Calculated properties

According to HSE06@PBE, GeSi3(110) [Cmcm] (slab thickness 6.3 Å, H-passivated) has a computed band gap Eg of 2.0 eV.

At the LDA level, a two-dimensional crystal of BiSbTe3 [P2/m] (1-layer) shows a computed band gap Eg of 0.8 eV.

According to HSE06, Al3PSb2 [Cmc21] has a computed band gap Eg of 1.9 eV.

According to HSEsol, O4SiSn [C2221] has a computed band gap Eg of 4.8 eV.

In experiments on Se (P3121), the band gap is 1.8 eV (298 K). At the LDA level, trigonal Se [P3121] shows a computed band gap Eg of 0.8 eV.

At the PBEsol level, Al5As3PSb [Cm] shows a computed band gap Eg of 0.7 eV.

According to r2SCAN, CGe3Si2Sn2 [Cm] has a computed band gap Eg of 0.0 eV.

Experimentally, bulk As2In3P (alloy, F-43m) has a band gap of 0.7 eV (0 K, transmission edge and photoluminescence). According to PBEsol, As2In3P(11-20) [P3m1] (8.5 Å slab) has a computed band gap Eg of 1.0 eV.

At the HSE06@PBE level, GeN8Si5 [Pm] shows a computed band gap Eg of 5.4 eV.

At the PBE level, NiSiV(110) [F-43m] (5.8 Å slab) shows a computed band gap Eg of 0.0 eV.

According to HSE06@PBE, GeO2S2Si [C2] has a computed band gap Eg of 3.9 eV.

According to PBE, PtSi2Zr(100) [Pmn21] (12.3 Å slab) has a computed band gap Eg of 0.0 eV.

At the PW91 level, GeSn(110) [F-43m] (slab thickness 11.0 Å, H-passivated) shows a computed band gap Eg of 0.3 eV.

When GaSb (F-43m) is measured, the band gap is 0.7 eV (sphalerite). At the SCAN level, zinc-blende GaSb [F-43m] shows a computed band gap Eg of 0.0 eV.

According to LDA, Ge3Si(100) [P-4m2] (slab thickness 13.9 Å, H-passivated) has a computed band gap Eg of 0.8 eV.

Experiment gives In0.5Ga0.5N (alloy, wurtzite, P63mc) a band gap of 1.75 eV (film, 295 K, optical absorption). According to HSE06, GaInN2 [P-4m2] has a computed band gap Eg of 1.4 eV.